Calculated properties

Compound	Symmetry	Case	Functional	Remark	Result	observed
orthorhombic Co2Ni2SnSi	Pmc2_1, no. 26	-	r2SCAN	doubtful: it includes the strain energy of another functional's geometry	E_form -0.13 eV atom⁻¹	-
tetragonal La4Al2O	I4/mmm, no. 139	-	r2SCAN+D3(BJ)-ATM	-	mean density of states in a window of roughly ±0.2 eV centred on E_F 0.697 states/eV per atom	-
monoclinic BaCaZnSe3	P2_1/m, no. 11	-	HSE06	-	calculated energy band gap 2.78 eV	-
monoclinic Ba2PbMoO6	C2/m, no. 12	-	HSE06	-	calculated direct band gap 2.322 eV	-
hexagonal LaZnP	P6_3/mmc, no. 194	-	PBEsol	without LO-TO splitting	ω_max(Γ) 338 1/cm	-
monoclinic Sn3Si3N8	C2, no. 5	under uniaxial strain of +1.5% in the [001] direction, other dimensions fixed	PBEsol	doubtful	hole eff. mass (directional harmonic avg.) 1.488 m₀	-
LiNbO3-type MgTiO3	R3c, no. 161	-1% isotropic strain within the (0001) plane	r2SCAN	-	calculated direct band gap 4.086 eV	unstrained MgTiO3 (R-3): band gap = 3.7 eV (298 K)
orthorhombic TiNb	Pmmn, no. 59	-	PBEsol	-	crystallographic density D_x 6.885 g cm⁻³; average distance from each atom to its closest neighbor 2.737 angstrom; lattice constant a 3.276 angstrom; lattice parameter b 4.646 angstrom; unit cell dimension c 8.922 angstrom; d_avg (Nb site to first-shell neighbours) 2.917 angstrom	-
monoclinic Mg4NiPtS8	C2/m, no. 12	-	PBEsol	-	average volume per atom 19.1 A^3/atom	-
In2Ga2BAs5	Cm	+2% uniaxial strain along [100]	M05	-	calculated direct band gap 1.421 eV	-
rhombohedral La2NiVO6	R-3, no. 148	-	CHGNet 0.3.0 (machine-learned potential)	not the ground state	average volume per atom 12.2 A^3/atom	-
monoclinic C7H8N4Se	P2_1, no. 4	-	rVV10	-	Hill-averaged shear modulus G_H 5.46 GPa; aggregate Young's modulus Y (VRH) 14.39 GPa; polycrystalline Poisson's ratio ν (Hill average) 0.318	-
triclinic Ga2Al2Te5Se	P1, no. 1	-	AM05	-	effective mass of electrons 0.23 m₀	-
Ag	Fm-3m	+1.5% biaxial strain in the (111) plane	PBEsol	doubtful: the k-mesh, or the interpolation on it, may be too coarse	strain-induced change in total energy 4.127 meV atom⁻¹; average in-plane normal stress (+ tensile, − compressive) 2.729 GPa	-
HoFe3B2	P6/mmm	-	LDA	-	electron spin polarization in an energy window around E_F -69.48 %; maximum local spin moment 3.664 μB	-
cubic RhPt3	Pm-3m, no. 221	-	LAK	-	average volume per atom 15.7 A^3/atom	-
monoclinic Hf2ZrGeO8	C2/m, no. 12	-	G0W0+BSE	-	n_BSE(589 nm) 2.059	-
orthorhombic MgCdSe2	Amm2, no. 38	-0.5% isotropic strain within the (100) plane	DD-r2SCANH	-	calculated direct band gap 2.920 eV; median of the energy distribution of optical transitions 7.172 eV	-
tetragonal NbAu	P4/mmm, no. 123	+1% isotropic strain within the (001) plane	r2SCAN	-	ε_⊥ (normal to the (001) plane) -1.135 %	-
hexagonal Cu7Ag	P-6m2, no. 187	-	PBEsol	-	average volume per atom 12.1 A^3/atom	-
AlTaSe4	P2/m	-	optB88-vdW	-	calculated energy band gap 0.00 eV	-
orthorhombic Mn3Co3Ni2	Immm, no. 71	+2% isotropic strain within the (100) plane	HSE12s	-	mean density of states in a window of roughly ±0.2 eV centred on E_F 0.528 states/eV per atom; electron spin polarization in an energy window around E_F -63.09 %; maximum local spin moment 3.852 μB	-
tetragonal Sr2Ti2Bi2OF2	I4/mmm, no. 139	-	PBEsol	-	E_form -2.19 eV atom⁻¹	-
orthorhombic RuIrO4	Pmn2_1, no. 31	-	SCAN	-	mean density of states in a window of roughly ±0.4 eV centred on E_F 0.461 states/eV per atom	-
tetragonal HfPd8	I4/mmm, no. 139	-	r2SCAN	-	mean density of states in a window of roughly ±0.2 eV centred on E_F 0.867 states/eV per atom; Hill-averaged shear modulus G_H 60.58 GPa; aggregate Young's modulus Y (VRH) 163.9 GPa; c11 290.6 GPa; c12 104.5 GPa; c13 162.1 GPa	-
BaAu	Pm-3m	-	PBEsol	-	average volume per atom 30.1 A^3/atom	BaAu (Pnma): volume = 32.83 Å³/atom (diffraction)
hexagonal BaSrSi4	P6/mmm, no. 191	-	WC	-	mean density of states in a window of roughly ±0.4 eV centred on E_F 0.510 states/eV per atom	-
CsGdS2	R-3m	-	r2SCAN	-	maximum local spin moment 6.768 μB	-
triclinic BaSr2MgTe4	P-1, no. 2	-	SevenNet-l3i5 (machine-learned potential)	-	Hill-averaged shear modulus G_H 14.52 GPa; aggregate Young's modulus Y (VRH) 37.95 GPa; maximum zone-centre vibrational frequency of the computational cell 158.6 1/cm; energy difference ΔE with respect to the P2/m arrangement having 46% dissimilar-atom pairs -20.42 meV atom⁻¹; polycrystalline Poisson's ratio ν (Hill average) 0.307; longitudinal sound velocity v_l (polycrystalline) 3.297 km/s	-
tetragonal MnCu2Ga	P4/mmm, no. 123	-	HSE06	not the ground state	mean density of states in a window of roughly ±0.2 eV centred on E_F 0.314 states/eV per atom; electron spin polarization in an energy window around E_F -29.07 %; maximum local spin moment 4.107 μB	-
orthorhombic CaAg5AlGa	Cmcm, no. 63	-	r2SCAN	-	mean density of states in a window of roughly ±0.4 eV centred on E_F 0.302 states/eV per atom	-
monoclinic Sn2HfS4Se2	C2/m, no. 12	same cell size and shape as Sn2PtS4Se2	r2SCAN+D3(BJ)	-	calculated direct band gap 0.636 eV	-